crystal & symmetry & system & method & calculated direct gap E$_g$,dir [eV] & experiment \\
\hline
orthorhombic strontium titanate & Amm2, no. 38 & -0.8% strain applied along the [100] axis & r²SCAN & 2.832 & unstrained SrTiO3 (cubic perovskite, Pm-3m): smallest direct gap = 3.75 eV \\
orthorhombic ZrGeTe$_4$ & Cmc2$_1$, no. 36 & sheared by +0.75% between the [100] and [001] axes & HSE06@PBE & 0.788 & - \\
AgCuS & Cmcm & - & r²SCAN & 0.453 & AgCuS (room-temperature orthorhombic (beta), Cmc21): band gap = 0.9 eV (optical diffuse reflectance) \\
In4SeS3 & P3m1 & - & LDA & 0.424 & - \\
monoclinic YSc$_4$N$_5$ & C2/m, no. 12 & - & PBEsol0 & 2.473 & - \\
trigonal Zn$_2$CdMgO$_4$ & P3m1, no. 156 & (0001)-plane biaxial strain: -1% & HSE06@PBE & 1.818 & - \\
vacancy-ordered double perovskite rubidium hexabromostannate & Fm$\bar{3}$m, no. 225 & (110)-plane biaxial strain: +1% & HSE06@PBE & 2.325 & - \\
rhombohedral sodium aluminate & R$\bar{3}$m, no. 166 & - & PBE & 1.726 & - \\